Simulation summary

Task: estimate the HSE result for the (110) surface of TiMnIrSn in F-43m, no. 216 (8.7 Å film) (remark: doubtful).
Answer: net magnetic moment 1.00 μB per atom

Task: estimate the HSE result for Mn<sub>2</sub>TiS<sub>4</sub> in Cm, no. 8.
Answer: net magnetic moment 0.85 μB per atom

Task: estimate the HSE result for the (110) surface of FePtCu<sub>2</sub> in P4mm, no. 99 (5.7 Å film).
Answer: net magnetic moment 0.93 μB per atom

Task: estimate the GGA-PBEsol result for Mn<sub>4</sub>Fe<sub>3</sub>CoAl<sub>4</sub> in I4mm, no. 107.
Answer: net magnetic moment 0.59 μB per atom

Q: What does optB88-vdW give for a (010) film of Co5Pt6Cu (about 11 Å thick ({110} on the underlying tetragonal axes), with Ir for the outermost Co)?
A: The net magnetic moment is 0.56 μB per atom.

Q: What does SCAN give for the (11-20) surface of copper chromium disulfide in R3m, no. 160 (6.9 Å film)?
A: The net magnetic moment is 0.75 μB per atom.

Task: estimate the PBEsol+SOC result for Co5Ga in C2/m.
Answer: net magnetic moment 1.19 μB per atom

Task: estimate the GGA-PBEsol result for the (110) surface of Cs2RbFeF6 in Fm-3m (9.7 Å film).
Answer: net magnetic moment 0.50 μB per atom

Q: What does HSE give for a (001)-cut slab of CrPd<sub>4</sub> (about 8 Å thick) (remark: not the ground state)?
A: The net magnetic moment is 0.73 μB per atom.

Task: estimate the GGA-PBEsol result for KCo<sub>2</sub>Se<sub>2</sub> in I4/mmm, no. 139.
Answer: net magnetic moment 0.35 μB per atom

Q: What does optB88-vdW give for the (11-20) surface of BaIrPtO<sub>6</sub> in P312, no. 149 (10.6 Å film)?
A: The net magnetic moment is 0.11 μB per atom.

Q: What does HSE give for a (100)-cut slab of MnCoSn<sub>4</sub> (about 10 Å thick, with In for the outermost Sn)?
A: The net magnetic moment is 0.91 μB per atom.

Q: What does r²SCAN give for ordered CrFe<sub>2</sub>Al<sub>0.25</sub>Ga<sub>0.75</sub> in P-43m, no. 215?
A: The net magnetic moment is 1.88 μB per atom.

Task: estimate the GGA-PBEsol result for Ti5Ga3 in I4/mcm.
Answer: net magnetic moment 0.23 μB per atom

Task: estimate the GGA-PBEsol result for the (001) surface of Ta<sub>2</sub>TiO<sub>6</sub> in P4<sub>2</sub>/mnm, no. 136 (8.9 Å film).
Answer: net magnetic moment 0.00 μB per atom

Q: What does HISS give for GdRhSi in Pnma, no. 62?
A: The net magnetic moment is 2.41 μB per atom.

Q: What does rSCAN give for Ca<sub>2</sub>IrRhO<sub>6</sub> in C2/m, no. 12?
A: The net magnetic moment is 0.00 μB per atom.

Task: estimate the HSE12s result for the (001) surface of LaCrF<sub>6</sub> in Fm-3m, no. 225 (4.2 Å film).
Answer: net magnetic moment 0.38 μB per atom

Task: estimate the HSE result for gadolinium disulfide in P2<sub>1</sub>/c, no. 14.
Answer: net magnetic moment 2.33 μB per atom

Q: What does r²SCAN give for the (11-20) surface of FeIr<sub>2</sub>Pd in R3m, no. 160 (8.1 Å film)?
A: The net magnetic moment is 0.78 μB per atom.

Task: estimate the HSE result for a (110)-cut slab of Co<sub>5</sub>Pt<sub>4</sub> (about 11 Å thick ({100} on the underlying cubic axes), with Cu for the outermost Co).
Answer: net magnetic moment 1.14 μB per atom

Q: What does vdW-DF2 give for the (110) surface of TiCo<sub>2</sub>Si in Fm-3m, no. 225 (6.0 Å film)?
A: The net magnetic moment is 0.00 μB per atom.

Task: estimate the GGA-PBEsol result for the (100) surface of CoGaGe in P4/nmm, no. 129 (9.8 Å film).
Answer: net magnetic moment 0.00 μB per atom

Task: estimate the r²SCAN result for a (10-10)-cut slab of Mg<sub>6</sub>MnGa<sub>2</sub> (about 14 Å thick (on the ordered crystal's own axes), with Al for the outermost Ga).
Answer: net magnetic moment 0.42 μB per atom

Task: estimate the r²SCAN result for the (11-20) surface of MnFeCoNi in P3m1, no. 156 (3.7 Å film).
Answer: net magnetic moment 2.47 μB per atom

Q: What does GGA-PBEsol give for CoPt<sub>3</sub> in Pmmm, no. 47?
A: The net magnetic moment is 0.71 μB per atom.
Experiment gives Co0.25Pt0.75 (Pm-3m) a saturation moment per atom of 0.7 μB.

Q: What does HSE12s give for Co<sub>5</sub>CuGa<sub>4</sub> in P4/mmm, no. 123 (remark: doubtful: the run may have ended in a false, metastable or unconverged electronic or spin state)?
A: The net magnetic moment is 0.84 μB per atom.

Q: What does GGA-PBEsol give for a (100) film of YMnFeGe2 (about 8 Å thick, with Cu for the outermost Mn)?
A: The net magnetic moment is 0.29 μB per atom.

Task: estimate the MS-B86bl result for a (001)-cut slab of ZrTiSn (about 8 Å thick (on the ordered crystal's own axes)).
Answer: net magnetic moment 0.37 μB per atom

Task: estimate the r²SCAN result for the (110) surface of Rh<sub>4</sub>CoGa<sub>5</sub> in P4/mmm, no. 123 (4.2 Å film).
Answer: net magnetic moment 0.15 μB per atom

Q: What does r²SCAN give for the (110) surface of Rb2RhCo2S4 in Fmmm (9.8 Å film)?
A: The net magnetic moment is 0.44 μB per atom.

Q: What does LDA give for the (001) surface of α-Sr<sub>2</sub>CrO<sub>4</sub> in I4/mmm, no. 139 (18.8 Å film)?
A: The net magnetic moment is 0.26 μB per atom.